Calculated properties

DFT (PBEsol) gives Ag5 Pt1 (P-62m) (remark: without LO-TO splitting) a highest-frequency Γ mode without LO–TO splitting of 183 cm^-1. PET-OMAD-S (machine-learned potential) predicts that CaMgSi (P63mc) has a bulk modulus of 47 GPa. PET-OMAD-S (machine-learned potential) predicts that C1 Hf3 N3 Ti1 (Pmm2) has a volume per atom of 11.1 Å3/atom. LDA+SOC predicts that Br4 Ra1 Sr1 (R-3m) (remark: doubtful: it includes the strain energy of another functional's geometry) has a ΔHf of -2.43 eV/atom. DFT (PBEsol) gives K2 Pt1 S2 (Immm) (+3% biaxial (010) strain at constant perpendicular cell length) a computed Eg^dir of 1.709 eV. DFT (r2SCAN) predicts that Al3 Ga1 N2 P2 (Cmm2) has a volume per atom of 15.0 Å3/atom. DFT (PBEsol) gives Mg4PtCu (I422) a c-axis resistivity–mean free path product of 16.97 10⁻¹⁶ Ω m² and a Hill-averaged Poisson ratio of 0.319. DFT (r2SCAN) predicts that C3 Lu2 N6 (R-3c) has a volume per atom of 15.2 Å3/atom. Measurements on C3 Lu2 N6 (R-3c) find a volume of 15.13 Å³/atom (293 K, diffraction). r²SCAN+SOC gives rock-salt InN (Fm-3m) (+3% uniaxial strain along [110], other dimensions held) a computed VBM–CBM gap of 0.15 eV. Experiment gives unstrained InN (P63mc) a band gap of 0.7 eV (approximate). DFT (r2SCAN) gives Cs1 K1 Li2 S2 (P4mm) a ΔHf of -1.41 eV/atom. DFT (PBEsol) gives Sc2HfS4 (Cmmm) a wavenumber of the lowest-lying optical phonon at the Brillouin zone centre (negative if imaginary) of 102.8 cm^-1. DFT (PBEsol) gives Hf2 Lu2 O5 Se2 (I4/mmm) (lattice fixed to that of La2Hf2O5Se2) (remark: without LO-TO splitting) a highest-frequency Γ mode without LO–TO splitting of 772 cm^-1. DFT (PBEsol) predicts that Ba2 Na1 Sr1 (F-43m) has a volume per atom of 51.5 Å3/atom. DFT (PBEsol) predicts that As1 In5 N1 P3 (Imm2) (-1% strain applied along the [100] axis) (remark: without LO-TO splitting) has a highest-frequency Γ mode without LO–TO splitting of 395 cm^-1. DFT (LDA) gives Ge1 O8 Pb3 (P-4m2) a mean density of states in a window of roughly ±0.4 eV centred on EF of 0.114 states/eV per atom. HSE12s predicts that Pt1 Rh1 Zr1 (P6_3/mmc) has a mean density of states in a window of roughly ±0.2 eV centred on EF of 0.483 states/eV per atom.